r²SCAN gives Ti3InH (Pm-3m) a mean atomic volume of 15 A^3/atom. r²SCAN gives Ca2YRuO6 (P2_1/c, No. 14) a mean atomic volume of 13 A^3/atom. r2SCAN+U gives AcMn2O6 (P-31m, No. 162) a mean atomic volume of 13 A^3/atom. r²SCAN predicts that Y2Ni5Pt5 (Pmmm, No. 47) has a mean atomic volume of 16 A^3/atom. r2SCAN+U predicts that NiMn2Fe3(PO4)6 (P1, No. 1) has a mean atomic volume of 12 A^3/atom. r²SCAN predicts that Ca4Mg3Au (P4/mmm, No. 123) has a mean atomic volume of 29 A^3/atom. r²SCAN predicts that MgZrAu4 (Cmmm) has a mean atomic volume of 18 A^3/atom. r2SCAN+U gives BaPbNiF6 (P3, No. 143) a mean atomic volume of 14 A^3/atom. r2SCAN+U gives NiSeO2 (Pm, No. 6) a mean atomic volume of 13 A^3/atom. r²SCAN predicts that SrPt2InSn (P2_1/m, No. 11) has a mean atomic volume of 23 A^3/atom. r2SCAN+U predicts that Rb4CuHg3F12 (I4/mmm) has a mean atomic volume of 18 A^3/atom. r2SCAN+U gives Rb2NiOsO6 (P-3m1) a mean atomic volume of 16 A^3/atom. r2SCAN+rVV10 predicts that Sn3S2Br2 (C2/m, No. 12) has a mean atomic volume of 28 A^3/atom. r²SCAN gives Hf3ZnN (Cmcm) a mean atomic volume of 16 A^3/atom. r2SCAN+rVV10 gives C28H28O2P2 (P-1) a mean atomic volume of 9 A^3/atom. r²SCAN gives BaCuSn2 (Cmcm) a mean atomic volume of 27 A^3/atom. r²SCAN gives barium metal (Cmcm, No. 63) a mean atomic volume of 66 A^3/atom. Experimentally, Ba (Im-3m) has a volume of 62.50 Å³/atom (5 K, diffraction). r2SCAN+U+rVV10 predicts that Rb2VCl4 (I4/mmm, No. 139) has a mean atomic volume of 28 A^3/atom. r2SCAN+U+rVV10 gives FeCl3F4 (P-1, No. 2) a mean atomic volume of 18 A^3/atom. r²SCAN gives Mn2Te3 (P21/m) a mean atomic volume of 27 A^3/atom. r²SCAN gives BiGa2Al(BO3)4 (C2, No. 5) a mean atomic volume of 10 A^3/atom. r²SCAN gives Rb2HgF8 (C2/m) a mean atomic volume of 19 A^3/atom. r²SCAN predicts that copper(II) hexafluorotitanate (P-1, No. 2) has a mean atomic volume of 13 A^3/atom. r²SCAN predicts that La6Rh3Sn (P2_1/m, No. 11) has a mean atomic volume of 30 A^3/atom. r²SCAN gives Pr6Fe13Bi (I4/mcm, No. 140) a mean atomic volume of 20 A^3/atom. r2SCAN+rVV10 predicts that Ba4P2Se (I4_1/amd, No. 141) has a mean atomic volume of 39 A^3/atom. r²SCAN gives V2RuRh9 (P4/mmm) a mean atomic volume of 14 A^3/atom. r²SCAN predicts that Ba2Pd(OH)6 (P2_1/c, No. 14) has a mean atomic volume of 11 A^3/atom. r²SCAN predicts that Ra3CdTa2O9 (P-3m1, No. 164) has a mean atomic volume of 15 A^3/atom. r²SCAN gives Mg4NiPt5 (P4/mmm, No. 123) a mean atomic volume of 15 A^3/atom. r²SCAN predicts that WMo5 (C2/m, No. 12) has a mean atomic volume of 16 A^3/atom. r²SCAN gives BaPt2InSn (P2_1/m, No. 11) a mean atomic volume of 24 A^3/atom.